rock-salt ScN | PET-OMat-S+D3(BJ) (machine-learned potential) | bulk elastic modulus 203 GPa [experimental value: bulk modulus = 221 GPa (powder, synchrotron XRD in a diamond anvil cell to 53.9 GPa)]
ZrCo2 (Fd-3m) | PBE | cell volume per atom 14 Å^3/atom [experimental value: volume = 13.89 Å³/atom (diffraction)]
SnZnS2 (P-4m2) | PBEsol | computed band gap 0.0 eV
Sn3SiGe4 (P-43m) | MACE-MPA-0 (machine-learned potential) | cell volume per atom 27 Å^3/atom